At the MACE-MPA-0 (machine-learned potential) level, MnZnSe$_2$ [R$\bar{3}$m] (remark: not the ground state) shows an elastic constant C44 of 25.27 GPa, a Poisson's ratio (Hill average) of 0.326, a longitudinal speed of sound in a polycrystal of 4.320 km/s, a transverse speed of sound in a polycrystal of 2.196 km/s and an elastic Debye temperature of 270.5 K.
At the evGW0@r2SCAN level, Ag$_2$CdSnSTe$_3$ [Cm] (ε_[010] = -3%, uniaxial) shows a theoretical band gap of 0.5 eV.
At the HISS level, HfNi4Au [F-43m] (remark: without LO-TO splitting) shows a highest zone-center phonon of 382 cm-1.
According to DFT-r2SCAN, MgGa$_2$O$_4$ (magnesium gallium oxide) [Cmcm] (remark: doubtful) has a hole mass (harmonic mean over directions) of 1.550 m_e.
At the DFT-PBEsol level, Sc$_6$O [P$\bar{3}$1m] shows an elastic constant C33 of 133.9 GPa, an elastic constant C44 of 39.88 GPa, a Poisson's ratio (Hill average) of 0.254, a longitudinal speed of sound in a polycrystal of 6.167 km/s, a transverse speed of sound in a polycrystal of 3.542 km/s and an elastic Debye temperature of 430.4 K.
According to PET-OMat-S (machine-learned potential), Y$_2$SnAlC [P4/mmm] has a volume of 20 Å³/atom.
As measured, GaAs (F-43m) has a volume of 22.59 Å³/atom (diffraction). At the r2SCANh level, GaAs (gallium monoarsenide) shows a volume of 23 Å³/atom.
At the DFT-r2SCAN level, ZrAuZn$_4$ [P6/mmm] shows a lattice constant a of 4.294 Å, a lattice constant c of 6.001 Å, a density of 9.527 g/cm³ and a mean distance to the nearest neighbour of 2.619 Å.
Measurements on CdSiAs2 (I-42d) find a formation enthalpy of -74.5 kJ/mol. At the DFT-HSE06 level, chalcopyrite cadmium silicon diarsenide (remark: doubtful: it includes the strain energy of another functional's geometry) shows a formation energy of -0.2 eV/atom.
At the PET-MAD-S 1.6 (machine-learned potential) level, In$_5$GaSb$_6$ [P31m] shows a bulk modulus of 44 GPa.
According to DFT-r2SCAN, Al5P3As2 [R3m] (-2.4% biaxial strain in the (0001) plane) has a volume of 21 Å³/atom.
According to DFT-PBEsol, AgCo$_2$Al$_3$ [P4/mmm] has a bulk modulus of 151 GPa.
At the DFT-PBEsol level, Ag$_2$InScO$_4$ [P$\bar{3}$m1] (remark: doubtful) shows a hole mass (harmonic mean over directions) of 0.692 m_e.
At the B1WC level, TlCl$_2$Br [Cm] shows a theoretical smallest direct gap of 3.020 eV.
At the mBJ level, In2PAs [Pmc21] shows a theoretical smallest direct gap of 1.053 eV.
At the optPBE-vdW level, Sc$_2$RhZn [Fm$\bar{3}$m] shows a theoretical band gap of 0.0 eV.
According to DFT-r2SCAN, YHOSe [P2$_1$/m] (biaxially strained by -3% in the (001) plane) has an energy relative to the unstrained cell of 13.52 meV/atom and a mean in-plane stress, positive in tension of -4.391 GPa.
According to MACE-MPA-0 (machine-learned potential), TiTa5Pt2 [P-4m2] has a bulk modulus of 267 GPa.
According to AM05, Ca$_2$MnN$_2$ [C2/m] (remark: not the ground state) has a magnetic moment of 0.2 μB/atom.
At the PBE0-1/3 level, AgCuCdGeSe$_4$ [I$\bar{4}$] shows a volume of 25 Å³/atom.
According to DFT-r2SCAN, BeZn3Se4 [I-42m] has a volume of 21 Å³/atom.
At the PBEsol+D3(BJ) level, Sb4SSeTe4 [Cm] shows a formation energy of -0.2 eV/atom.
At the Stillinger-Weber (force field) level, Cd$_4$SeTe$_3$ [Pmm2] shows a volume of 32 Å³/atom.
At the DFT-PBEsol level, Mg2PN3 [Cmc21] (-0.5% uniaxial strain along [001]) shows a static dielectric constant of 10.
At the DFT-r2SCAN level, KYLuF$_7$ [Amm2] (remark: doubtful: the cell and its end members may not have kept one structure) shows an energy of mixing from KY2F7 and KLu2F7 in the Cmmm structure of 1.089 meV/atom.
According to DFT-PBEsol, CuZn$_3$Te$_4$ [P$\bar{4}$3m] has a density of states within about 0.4 eV of the Fermi level of 0.423 states/eV per atom, a shear modulus (Hill average) of 16.60 GPa, a Young's modulus (Hill average) of 45.14 GPa, a highest zone-centre vibration of the computed cell of 187.9 cm⁻¹, a Poisson's ratio (Hill average) of 0.359 and a longitudinal speed of sound in a polycrystal of 3.563 km/s.
At the DFT-PBEsol level, BaMgAl [I4/mmm] (ε_[110] = -2%, uniaxial) shows a volume of 31 Å³/atom.
According to DFT-r2SCAN, CdAsO2Cl [P21/m] (remark: doubtful: two programs disagree under PBEsol) has a lowest optical phonon at the zone centre (negative if imaginary) of -221.2 cm⁻¹.
According to DFT-PBEsol, ScGe$_2$SbTe$_5$ [Cm] has a volume of 29 Å³/atom.
According to PET-OMAD-S (machine-learned potential), ZrTaZn [Imma] has a shear modulus (Hill average) of 54.66 GPa, a Young's modulus (Hill average) of 143.6 GPa, a Poisson's ratio (Hill average) of 0.314, a longitudinal speed of sound in a polycrystal of 4.406 km/s, a transverse speed of sound in a polycrystal of 2.296 km/s and an elastic Debye temperature of 291.8 K.
In the lab, unstrained YPb2 (Cmcm) shows a volume of 27.77 Å³/atom (diffraction). At the DFT (LDA) level, YPb$_2$ [Cmcm] (biaxially strained by +1.5% in the (100) plane) shows a volume of 27 Å³/atom.
At the GW (G0W0 from PBE) level, BeZn$_2$CdTe$_4$ [P$\bar{4}$2m] shows a theoretical band gap of 2.3 eV.